DFT results

With r²SCAN, we obtain for PbP2O6 [C2/m] a mh* (harmonic average over directions) of 1.959 m₀. Calculations on TiNiCu [I4mm] with r²SCAN (remark: without LO-TO splitting) yield an ω_max(Γ) of 285 cm^-1. Calculations on TaW5 [Cmmm] with HISS yield an incompressibility of 325 GPa. Calculations on In2Ga2S5Se [C2] (uniaxial strain ε = -3% along [100]) with GGA-PBEsol yield an energy relative to the unstrained structure of 4.788 meV/atom and a uniaxial stress σ (positive in tension) of -2.608 GPa. Calculations on Fr4Na4Te3Se [I4mm] (+3% uniaxial strain along [110]) with PET-MAD-S 1.6 (machine-learned potential) yield a V/N of 40.2 A^3/atom. With MACE-MPA-0 (machine-learned potential), we obtain for Ga4BAs5 [R3m] (+1% [11-20] uniaxial strain, lateral dimensions fixed) (remark: without LO-TO splitting) an ω_max(Γ) of 426 cm^-1. With GGA-PBEsol, we obtain for chalcopyrite CuInS2 ((001) biaxial strain, ε = +3%) (remark: without LO-TO splitting) an ω_max(Γ) of 306 cm^-1. Experiment gives unstrained CuInS2 (I-42d) a highest zone-centre phonon of 328 cm⁻¹ (infrared spectroscopy). With HISS, we obtain for Fe2PtPd [P4/mmm] (+2.4% (001) biaxial strain, out-of-plane dimension fixed) (remark: doubtful: it relaxed to a cell whose proportions differ from the given one's by over 8%; without LO-TO splitting) an ω_max(Γ) of 201 cm^-1. With HSE03, we obtain for 4Hb-TaS2 a calculated bandgap energy of 0.00 eV. Calculations on Cd6S2Te3Se [P1] (lattice fixed to that of Hg6S2Te3Se) with GGA-PBEsol yield a lowest zone-center optical phonon frequency (negative if imaginary) of 33.82 cm^-1. With MACE-MPA-0 (machine-learned potential), we obtain for CuCdAlS3 [Cm] (+2% biaxial strain in the (001) plane, other dimensions held) a lowest zone-center optical phonon frequency (negative if imaginary) of 60.93 cm^-1. Calculations on Rb2PdF3Br [Amm2] with OFR2 (remark: doubtful) yield a mh* (harmonic average over directions) of 2.528 m₀. Calculations on AgGaSe2O8 [C2/m] with GGA-PBEsol (remark: doubtful) yield a mh* (harmonic average over directions) of 3.310 m₀. With MACE-MPA-0 (machine-learned potential), we obtain for Sr3GaO [Pm-3m] a shear modulus (VRH average) of 26.38 GPa, a Hill-averaged Young's modulus of 63.86 GPa, an elastic constant C11 of 62.32 GPa, an elastic constant C12 of 23.94 GPa, an elastic constant C44 of 32.65 GPa and a VRH Poisson's ratio of 0.210. With HSE06, we obtain for Nb5Ru [P4/mmm] a lowest zone-center optical phonon frequency (negative if imaginary) of 84.38 cm^-1. Calculations on Cs3KAuCl3 [P4/mmm] with LDA yield a mh* (harmonic average over directions) of 0.475 m₀, a shear modulus (VRH average) of 7.52 GPa, a Hill-averaged Young's modulus of 19.86 GPa, a frequency of the highest optical mode at Γ in the computed cell of 133.6 cm^-1, a mixing enthalpy with respect to Pm-3m K4AuCl3 and Pm-3m Cs4AuCl3 of 24.57 meV/atom and a VRH Poisson's ratio of 0.321. With HISS, we obtain for VTi3C2Si2 [Pmm2] a N(E) within ~0.2 eV of EF of 0.322 states/eV per atom. With SevenNet-l3i5+D3(BJ) (machine-learned potential), we obtain for Ga2TeSe [R3m] (+3% (0001) biaxial strain, out-of-plane dimension fixed) an energy relative to the unstrained structure of 13.69 meV/atom and a mean in-plane stress σ∥ (positive = tensile) of 2.536 GPa. With r²SCAN+D3(BJ), we obtain for P2Te5 [C2/m] a lowest zone-center optical phonon frequency (negative if imaginary) of 46.80 cm^-1. Calculations on Ti5C2N3 [P-6m2] with r²SCAN yield a crystal density of 5.013 g/cm3, a mean distance to the closest neighbouring atom of 2.157 Å, a lattice parameter a of 2.946 Å, a length of lattice vector c of 13.46 Å and a mean bond length between the Ti site and its 6 nearest neighbours of 2.169 Å. Calculations on AgCu5 [P-62m] with GGA-PBEsol (remark: without LO-TO splitting) yield an ω_max(Γ) of 240 cm^-1. Calculations on ScPtIn [P-62m] with r²SCAN+SOC yield a N(E) within ~0.2 eV of EF of 0.596 states/eV per atom. Calculations on Y3AuAl3Ge2 [P-62m] with r²SCAN yield a calculated bandgap energy of 0.00 eV. With r²SCAN, we obtain for InAl3As4 [Pmm2] a lattice parameter a of 4.084 Å, a unit-cell parameter b of 8.181 Å, a length of lattice vector c of 5.778 Å, a crystal density of 4.262 g/cm3 and a mean distance to the closest neighbouring atom of 2.476 Å. With MACE-MPA-0 (machine-learned potential), we obtain for La3YO8 [Cm] a shear modulus (VRH average) of 48.58 GPa, a Hill-averaged Young's modulus of 129.8 GPa, a VRH Poisson's ratio of 0.336, a longitudinal wave speed cL in a polycrystal of 5.804 km/s, a transverse elastic wave velocity in the polycrystal of 2.884 km/s and a Debye temperature ΘD from the average sound velocity of 390.6 K. With GGA-PBEsol, we obtain for Ni5Al3 [Cmmm] (+3% biaxial strain in the (010) plane) a calculated bandgap energy of 0.00 eV. Calculations on WMo2Ru5 [Fmm2] with r²SCAN+SOC yield a N(E) within ~0.2 eV of EF of 0.729 states/eV per atom. Calculations on Rb2LiRhBr6 [P-3m1] (uniaxial strain ε = +3% along [11-20]) with SCAN yield a calculated minimum vertical band gap of 1.956 eV. Calculations on Be2Nb [P6/mmm] with HSE06 yield a calculated bandgap energy of 0.00 eV. Experimentally, Be2Nb (cubic, Fd-3m) has a band gap of 0 eV (a metal, no gap). Calculations on tetragonal YNbO4 [I4_1/a] with AM05 yield a calculated bandgap energy of 3.78 eV. In experiments on YNbO4 (C2/c), the band gap is 4.4 eV (transmittance). With vdW-DF-C09, we obtain for KRb3Cl4F4 [Amm2] (applied [001]–[100] shear of +3.6%) an energy relative to the unstrained structure of 0.450 meV/atom and a shear stress τ of 0.175 GPa. With LDA, we obtain for Mo2N [P-31m] a N(E) within ~0.2 eV of EF of 0.658 states/eV per atom.